Computed values

Compound; Symmetry; System; Functional; Remark; Volume [Å³/atom]; observed
Pt5SSe4Te5; P3m1; +0.5% biaxial strain parallel to (0001); r2SCAN+D3(BJ); -; 22.2; -
HfCrNb2C4; C2/m; -; DFT (PBEsol); -; 10.7; -
CaScAu; P-62m; -; r2SCAN meta-GGA; -; 24.5; -
SO2 (sulfurous anhydride); Aea2; -0.8% [100] uniaxial strain; r2SCAN+D3(BJ); doubtful: two programs disagree under rev-vdW-DF2; 16.8; unstrained SO2 (Aea2): volume 18.45 Å³/atom (143 K, diffraction)
Ni2CuSn; P4/mmm; -; PET-OMat-S (machine-learned potential); -; 13.3; Ni2CuSn (Fm-3m): volume 13.05 Å³/atom (diffraction)
Co2Si-type distrontium germanide; -; -; r2SCAN meta-GGA; -; 33.7; volume 33.67 Å³/atom (diffraction)
La2Rh4GaAl3; P-4m2; -; mBEEF; -; 18.5; -
Pb3CdS4; Imma; -; MACE-MPA-0 (machine-learned potential); -; 25.9; -
BaCa5ZrO8; Immm; -; MACE-MPA-0 (machine-learned potential); -; 16.0; -
TiIrCu4; F-43m; +1.2% biaxial strain parallel to (001); r2SCAN meta-GGA; -; 12.6; -
Au2AgCu2In2; C2/m; -; DFT (PBEsol); -; 16.6; -
ZrMoSi; I4/mmm; -; DFT (PBEsol); -; 16.8; -
Ti2InAl; P4/mmm; -; DFT-LDA; -; 16.5; -
MgPb3Sn2S6; P3m1; -1% biaxial strain parallel to (0001); DFT (PBEsol); -; 23.4; -
Ba4CaTe5; R-3m; +3% biaxial strain parallel to (0001); HSE06 hybrid DFT; -; 42.5; -
θ-tantalum(III) nitride; -; -; r2SCAN meta-GGA; -; 10.8; volume 10.78 Å³/atom (diffraction)
Zn4Si3GeO12; P-1; at 7.5 GPa; PET-OMAD-S (machine-learned potential); -; 8.3; -
CaSnCl6; R-3; -; DFT-LDA; -; 24.0; -
PtNi8CuSn2; P3m1; -; DFT (PBEsol); -; 12.3; -
AgAu5In4Sb4; P-1; at 6 GPa; r2SCAN meta-GGA; -; 22.5; -
WCoSi; F-43m; -; DFT (PBEsol); -; 13.9; -
fergusonite YNbO4; C2/c; -; CHGNet 0.3.0 (machine-learned potential); -; 12.8; volume 12.22 Å³/atom (diffraction)
ScTl3C3; P6_3/mmc; -; PET-OMat-S (machine-learned potential); -; 17.4; -
zinc-blende indium monoantimonide; F-43m; -; PET-MAD-S 1.6 (machine-learned potential); -; 35.0; volume 33.85 Å³/atom (diffraction)